Simulation summary

With PET-OMAD-S (machine-learned potential), we obtain for Zn3S2Te in P63mc a frequency of the lowest Γ-point optical mode (negative values denote imaginary frequencies) of 27.46 cm^-1, a directionally averaged lattice thermal conductivity κL at 300 K of 7.561 W m-1 K-1, a κL (⊥ c, 300 K) of 8.247 W m-1 K-1, a κph ∥ c at 300 K of 6.188 W m-1 K-1 and a Tr(κL)/3 at 300 K with zero isotopic mass variance of 7.873 W m-1 K-1.

Calculations on HIrSSe in R3m, No. 160 with r2SCAN yield a mh* (harmonic average over directions) of 1.062 m_0.

With PET-OMAD-S (machine-learned potential), we obtain for In2GaAlO6 in P-6m2, No. 187 ((0001) in-plane biaxial strain of +1.6%) a cell volume per atom of 11.5 Å^3/atom.

Calculations on LaCu2Ga3 in P6/mmm, No. 191 with BLYP yield a formation energy from the elements of -0.33 eV atom⁻¹.

With rev-vdW-DF2, we obtain for InGeAsS in P3m1 a me* of 0.24 m_0.

With PBEsol, we obtain for CaMg5As4 in P-3m1, No. 164 ((10-10) in-plane biaxial strain of -1.5%) a frequency of the lowest Γ-point optical mode (negative values denote imaginary frequencies) of 66.52 cm^-1.

With r2SCAN, we obtain for MoAu6Al in P4/mmm, No. 123 (remark: not the ground state) a formation energy from the elements of 0.11 eV atom⁻¹.

With MACE-MPA-0 (machine-learned potential), we obtain for MgCd2Te3 in Cmc21, No. 36 (under uniaxial strain of -2.25% in the [001] direction) an elastic strain energy of 2.712 meV per atom and a tension-positive uniaxial stress of -1.047 GPa.

Calculations on CaLaRh2 in P4/mmm, No. 123 with PBEsol yield a (ρλ)_c of 13.13 10⁻¹⁶ Ω m², a Poisson's ratio from the Hill-averaged bulk and shear moduli of 0.399, a polycrystalline longitudinal elastic wave velocity vl of 3.684 km s⁻¹, a polycrystalline transverse sound velocity of 1.512 km s⁻¹ and a θD^el of 185.6 K.

Calculations on Hf2ZrTiSe8 in P3m1 with MACE-MPA-0 (machine-learned potential) (remark: doubtful: it includes the strain energy of another functional's geometry) yield a formation energy from the elements of -1.27 eV atom⁻¹.

Calculations on KHgBiBr3Cl3 in P1, No. 1 with HSE06 yield a calculated direct band gap of 3.921 eV.

With N12, we obtain for InAlPAs in R3m, No. 160 ((0001) in-plane biaxial strain of -1%) an elastic strain energy of 2.505 meV per atom and an average in-plane stress (σxx + σyy)/2 (tensile > 0) of -1.612 GPa.

Calculations on Ca2MgNAs in P4/mmm, No. 123 with r2SCAN yield a formation energy from the elements of -1.16 eV atom⁻¹.

Calculations on HfPtS4 in P-3m1, No. 164 with rVV10 (remark: without LO-TO splitting) yield an ω_max(Γ) of 323 cm^-1.

With PBEsol, we obtain for AuCuAl2Se4 in I-4, No. 82 a me* of 0.08 m_0.

Calculations on Ti6Li2ZnSn3 in C2/m, No. 12 with r2SCAN yield a density of electronic states g(E) within roughly 0.4 eV on either side of the Fermi level of 0.892 states/eV per atom, a polycrystalline shear modulus in the Voigt-Reuss-Hill approximation of 52.70 GPa, a Hill-averaged Young's modulus of 133.9 GPa, a Γ-point frequency of the computational cell's topmost phonon branch of 420.1 cm^-1, an alloy formation enthalpy from the P4/mmm parent compounds Ti2ZnSn and Ti2LiSn of -4.375 meV per atom and a Poisson's ratio from the Hill-averaged bulk and shear moduli of 0.270.

With PBEsol, we obtain for Sn6SiC in P3m1, No. 156 ((0001) in-plane biaxial strain of +1.5%) (remark: without LO-TO splitting) an ω_max(Γ) of 521 cm^-1.

Calculations on CsSrP in P4/nmm, No. 129 with PBEsol yield a calculated electronic band gap of 1.24 eV.

With PBEsol, we obtain for Ti2PdB2 in Cmmm a calculated electronic band gap of 0.00 eV.

Calculations on CaIn2O4 in Fd-3m with PBEsol yield a me* of 0.30 m_0.

Calculations on MoSiC2 in R3m, No. 160 with LAK (remark: doubtful: it includes the strain energy of another functional's geometry) yield a formation energy from the elements of 0.27 eV atom⁻¹.

With r2SCAN, we obtain for ScCdGaAl in Pmmm, No. 47 a formation energy from the elements of -0.40 eV atom⁻¹.

With PBEsol, we obtain for PbCl2 in P21/m (+0.5% biaxial strain in the (100) plane) (remark: without LO-TO splitting) an ω_max(Γ) of 190 cm^-1.

With HSE06+BSE, we obtain for ilmenite-type zinc metatitanate in R-3, No. 148 an electron–hole binding energy of the lowest direct excitonic state of 0.410 eV, a photon energy of the first optically allowed exciton resonance of 4.405 eV and an index of refraction n at a wavelength of 589 nm accounting for electron-hole attraction of 2.404.

Calculations on Ba2CaScSb2 in P-4m2, No. 115 with PBEsol yield an incompressibility of 32 GPa.

Measurements on CaWO4 (I41/a) find a volume of 13.04 Å³/atom (298 K, diffraction). With PET-MAD-S 1.6 (machine-learned potential), we obtain for tetragonal calcium wolframate a cell volume per atom of 13.0 Å^3/atom.

With r2SCAN, we obtain for MAX-phase Ti2CGe ((10-10) in-plane biaxial strain of +1%) a density of electronic states g(E) within roughly 0.2 eV on either side of the Fermi level of 0.398 states/eV per atom, an elastic strain energy of 2.938 meV per atom and an average in-plane stress (σxx + σyy)/2 (tensile > 0) of 3.437 GPa.

When Ta2Se (P4/nmm) is measured, the volume is 18.67 Å³/atom (diffraction). Calculations on Ta2Se in P4/nmm with r²SCAN+rVV10 yield a cell volume per atom of 18.9 Å^3/atom.

Calculations on K3GaP2O8 in C2/m, No. 12 with r2SCAN yield an εs of 8.5.

Calculations on V4Ga2CN in P-3m1, No. 164 with PBEsol yield a polycrystalline shear modulus in the Voigt-Reuss-Hill approximation of 126.8 GPa, a Hill-averaged Young's modulus of 312.2 GPa, a single-crystal elastic constant C11 of 339.8 GPa, a single-crystal elastic constant C12 of 82.15 GPa, a single-crystal elastic constant C13 of 143.2 GPa and a single-crystal elastic constant C33 of 329.6 GPa.

Calculations on BaSr3Cl4F4 in I4mm, No. 107 with SevenNet-0 (machine-learned potential) yield a formation energy from the elements of -3.17 eV atom⁻¹.

With r2SCAN, we obtain for Hf3Rh6Zn2Ga in Immm, No. 71 a density of electronic states g(E) within roughly 0.4 eV on either side of the Fermi level of 0.437 states/eV per atom.